Simulation summary

At the r²SCAN+rVV10 level, Hf2Bi (C2/m) shows a density of 13.52 g/cm³, an energy above competing phases of -28 meV/atom, a cohesive energy of 5.55 eV/atom and a states at Fermi level of 0.39 per eV per atom. According to r²SCAN+rVV10, Cd2Sn2SbP3 (C2) has a computed band gap of 0.46 eV. According to DFT-r2SCAN, PdTiF6 (R-3) has a largest atomic moment of 1.45 μB, a magnetisation of 0.00 T and a lead of parallel spins over the best other order of -9 meV per magnetic atom. According to DFT-r2SCAN, the (21-31) surface of Tm3CrO6 (R-3) (remark: may be polar) has a surface energy of 1.55 J/m². According to DFT-r2SCAN, MgHg4Te5 (I-4m2) has a density of 6.92 g/cm³, an energy above competing phases of 6 meV/atom and a cohesive energy of 1.86 eV/atom. At the DFT-PBEsol level, Ti5CuGa3 (P63/mcm) (wavelength: 555, thickness: 200) shows a yellowness b* of 0.0, a chroma C* of 1, a share of sunlight that a flat surface absorbs of 45 %, a transmittance of daylight through a film 200 nm thick of 0.00 %, a width of the hyperbolic range of photon energy of 0.00 eV and a contrast of the reflectance between polarisations at 555 nm of 2 points. At the r²SCANh level, Li2SnSiS4 (I-42m) shows a volume of 19.8 Å³ per atom. At the r²SCAN+rVV10 level, Hg2ZnSe2S (Cmc21) shows a bulk modulus of 61 GPa. At the DFT-r2SCAN level, Lu3CO2 (C2/c) shows a formation energy of -2.38 eV per atom. At the Boltzmann equation in r²SCAN+rVV10 level, BiSb3Te6 (R3m) (remark: relaxed again to a volume 8% larger than its try's) shows a share of the lattice thermal conductivity that is tunnelling between modes at 300 K by the Boltzmann equation in r2SCAN of 15.48 %, a mean width of the phonons, as a share of their frequency, in r2SCAN with dispersion forces at 300 K of 3.3 % and a mean lattice thermal conductivity at 300 K by the Boltzmann equation in r2SCAN of 1.25 W/(m K). Experimentally, Bi0.5Sb1.5Te3 (alloy, R-3m) has a thermal conductivity of 1 W/(m K) (300 K, less the electrons' part). At the perturbation theory (r²SCAN) level, nitratine (sodium nitrate) shows an electronic permittivity, as AMSET was given it of 2.2. At the DFT-PBEsol level, the (20-21) surface of LaAuCd (P-62m) shows a surface energy of 1.01 J/m². At the DFT-r2SCAN level, Mn6Co5Ge (P3m1) shows a shear modulus of 98 GPa and a Young's modulus of 243 GPa. At the r²SCAN+rVV10 level, AuCu3-type ThSn3 shows a ratio of the second-greatest to the greatest of the three principal plasma energies of 1, a share of sunlight that a flat surface absorbs of 27 %, a transmittance of daylight through a film 10 nm thick of 17 %, a plasmonic quality −ε1/ε2 at 633 nm of 0.25, a reflectance at 633 nm of 64 % and a contrast of the reflectance between polarisations at 633 nm of 0 points. According to DFT-r2SCAN, HfGe2O6 (C2/c) (no spin) has a volume of 14.0 Å³ per atom. At the AMSET without the carriers' screening of phonons (r²SCAN's bands fitted to HSE06's, with spin-orbit coupling) level, Mg2ZnS3 (Cc) shows a share of polar phonons in the pure crystal's scattering of electrons at 600 K of 94 %, a ratio of the best axis's peak power factor with electrons at 600 K by AMSET to the worst axis's at that doping of 1.0, a peak power factor with electrons at 600 K by AMSET along the best axis of 3.0 μW/(cm K²), a conductivity with 10¹⁹ electrons per cm³ at 600 K by AMSET of 58 S/cm and a mobility with 10¹⁹ electrons per cm³ at 600 K by AMSET of 36 cm²/(V s). According to DFT-r2SCAN, LaPtI (P-3m1) has a formation energy of -1.49 eV per atom. According to DFT-r2SCAN, Hf3SiC (Cmcm) has a formation energy of -0.88 eV per atom. According to DFT-r2SCAN, Ca2AuN (Cmcm) has a depth of absorption at 30.4 nm by TDDFT of 13.9 nm, a depth of absorption at 58.4 nm by TDDFT of 17.0 nm, a reflectance at 30.4 nm by TDDFT of 2.26 % and a reflectance at 58.4 nm by TDDFT of 1.8 %. According to Boltzmann equation in r²SCAN+U, Ni2SiO4 (nickel orthosilicate) (Pnma) has a share of the lattice thermal conductivity that is tunnelling between modes at 300 K by the Boltzmann equation in r2SCAN+U of 3.04 % and a mean width of the phonons, as a share of their frequency, at 300 K by the Boltzmann equation in r2SCAN+U of 1.27 %. At the DFT-r2SCAN level, Cu2AlBSe4 (I-4) (gap: HSE06, wavelength: 800, thickness: 500) shows a computed Kane energy of the transition across the least direct gap of 2.35 eV. According to r²SCAN+rVV10, the (0001) surface of β-arsenic telluride has an ionization energy of 4.99 eV. At the DFT-HSE06 level, CdZnSb2 (P212121) shows a computed least direct gap of 0.75 eV. At the DFT-r2SCAN level, SrMg4Pd (Pmma) shows a volume of 25.0 Å³ per atom.